## Ba-substituted perovskite SrTiO3 (3 Ba on Sr sites per 4 formula units), lowest arrangement found, (001) film at -3% biaxial strain, space group P4mm, pseudocubic axes a ≤ b
GGA-PBEsol results
remark: not checked against measurements; for one orientation of the dopants
lattice parameter a: 3.847 Å
b-axis lattice constant: 3.847 Å
lattice parameter c: 4.161 Å
V/f.u.: 61.57 Å^3
average inter-octahedral bond angle at the shared anions: 171.6 °

## Be2Hf (P6/mmm, #191)
GGA-PBEsol results
remark: the lattice has imaginary phonons at 295 K in one or more functionals
lattice parameter a: 3.7601 Å
lattice parameter c: 3.1434 Å
expt.: a = 3.783, c = 3.163 Å (AlB2 type, X-ray diffraction)

## Cd2Au4Ca (I4/mmm, #139)
r²SCAN results
lattice parameter a: 7.154 Å
lattice parameter c: 5.555 Å
expt.: a = 7.107, c = 5.502 Å (single crystal, single-crystal X-ray diffraction)

## Zn-Si co-doped wurtzite AlN with 16.7% Zn and 16.7% Si on the cation sites, (0001) film at +2% biaxial strain, one quasi-random Al32Zn8Si8N48 cell
r²SCAN+rVV10 results
remark: not checked against measurements
lattice parameter a: 3.160 Å
lattice constant c: 4.941 Å

## wurtzite Al0.67Sc0.33N with As on 2.08% of the anion sites, stress-free, one quasi-random Al32Sc16N47As cell
LDA results
remark: not checked against measurements
lattice parameter a: 3.263 Å
lattice constant c: 4.939 Å

## Ca-Zr co-doped wurtzite AlN with 8.33% Ca and 8.33% Zr on the cation sites, stress-free, one quasi-random Al40Ca4Zr4N48 cell
r²SCAN+rVV10 results
remark: not checked against measurements
lattice parameter a: 3.207 Å
lattice constant c: 5.048 Å

## sphalerite-type GaN with Mg and Si occupying 25% and 25% of the cation sublattice, respectively, stress-free, one quasi-random Ga24Mg12Si12N48 cell
LDA results
remark: not checked against measurements
lattice parameter a: 4.419 Å

## Pca2₁ ZrO2 with 9.38% Ni on cation sites, compensated by vacancies on 4.69% of O sites, stress-free, one quasi-random Zr29Ni3O61 cell
r²SCAN results
remark: not checked against measurements
lattice parameter a: 5.232 Å
b lattice parameter: 5.084 Å
lattice constant c: 5.097 Å

## wurtzite GaN with Zn on 8.33% of the cation sites and Zr on 8.33% of the cation sites, stress-free, one quasi-random Ga40Zn4Zr4N48 cell
r²SCAN results
remark: not checked against measurements
lattice parameter a: 3.231 Å
lattice constant c: 5.206 Å

## Zn/Si co-doped rocksalt AlN with 16.7% Zn and 16.7% Si on the cation sites, stress-free, one quasi-random Al32Zn8Si8N48 cell
LDA results
remark: not checked against measurements
lattice parameter a: 4.030 Å

## ScAu2 (I4/mmm)
RPBE results
lattice parameter a: 3.604 Å
lattice parameter c: 8.900 Å
expt.: a = 3.508, c = 8.725 Å (MoSi2 type)

## Ru2Si (Pnma)
r²SCAN results
lattice parameter a: 5.2649 Å
b lattice parameter: 4.0054 Å
lattice parameter c: 7.3918 Å

## polar orthorhombic (Pca21) ZrO2 with Sb on 12.5% of the cation sites and compensating vacancies on 3.12% of the O sites, stress-free, one quasi-random Zr28Sb4O62 cell
HSE results
remark: not checked against measurements
lattice parameter a: 5.350 Å
b lattice parameter: 5.092 Å
lattice constant c: 5.122 Å

## indium-doped wurtzite AlN (33.3% of cation sites), stress-free, one quasi-random Al32In16N48 cell
HSE results
remark: not checked against measurements
lattice parameter a: 3.242 Å
lattice constant c: 5.221 Å

## Pca2₁ ZrO2 with 12.5% Dy on cation sites, compensated by vacancies on 3.12% of O sites, stress-free, one quasi-random Zr28Dy4O62 cell
r²SCAN results
remark: not checked against measurements; a more distorted form of the stress-free polar phase is lower
lattice parameter a: 5.302 Å
b lattice parameter: 5.115 Å
lattice constant c: 5.169 Å

## wurtzite AlN with Mg on 12.5% of the cation sites and Hf on 12.5% of the cation sites, with the dopants filling whole columns along c, stress-free, Al36Mg6Hf6N48 cell
HSE results
remark: not checked against measurements
lattice parameter a: 3.209 Å
lattice constant c: 4.987 Å